Calculated properties

According to HSE06 hybrid DFT, the (100) surface of LaTeF [P4/nmm] (10.6 Å film) has an ionization potential (IP) of 4.63 eV.
At the DFT (PBEsol) level, the Mo_{Fe} defect in BaFeCoAs2 [I-4m2, No. 119] (1 in 5) (remark: doubtful: it includes the strain energy of another functional's geometry) shows a ΔE_sub of 0.43 eV.
According to DFT-LDA, the (100) surface of BPS4 [I-4] (10.6 Å film) has a CBM depth below vacuum of 3.23 eV.
According to rVV10, a 2D sheet of rhombohedral BN (4 layers) has a conduction-band effective mass of 0.50 m₀.
In the lab, Ta (Im-3m) shows a volume of 18.01 Å³/atom (diffraction). According to DFT-LDA, alpha-Ta has a volume of 17.2 Å^3/atom.
At the DFT (PBEsol) level, Sr3Ti2RuO9 [P-3m1, No. 164] shows a lattice constant a of 5.505 Å, a lattice parameter c of 6.746 Å, a D_calc of 5.661 g/cc, an avg. NN distance r_NN of 2.104 Å and an average distance from Ti to its 6 nearest neighbors of 1.943 Å.
At the revPBE+D3(BJ) level, Ga6Te2SSe3 [P321, No. 150] (remark: doubtful: it includes the strain energy of another functional's geometry) shows a mixing energy relative to Ga2TeSe and Ga2SSe in the P-6m2 structure of -6.542 meV per atom.
According to vdW-DF, the (111) surface of L12 Fe3Ni [Pm-3m] (8.0 Å film) (remark: doubtful: it includes the strain energy of another functional's geometry) has a γ_surf of 1.95 J m-2.
According to DFT (PBE), the HfNiSi2 (100) surface [Pmn2_1, No. 31] (3.8 Å film) has a WF of 4.50 eV.
As measured, WN (phase not stated) has a work function of 5 eV. According to optB86b-vdW, the WN (10-10) surface [P6_3mc, No. 186] (10.1 Å film) has a WF of 5.10 eV.
According to PET-OMat-S+D3(BJ) (machine-learned potential), a 2D sheet of ordered Sb2S1.5Se0.5Te [Pm, No. 6] (3 layers) has a cleaving energy of 0.35 J m-2.
At the r2SCAN meta-GGA level, N substituting for O (next to 1 W) in K2TiWO6 [Amm2] (1 in 18) (remark: doubtful: it includes the strain energy of another functional's geometry) shows a ΔE_sub of 4.46 eV.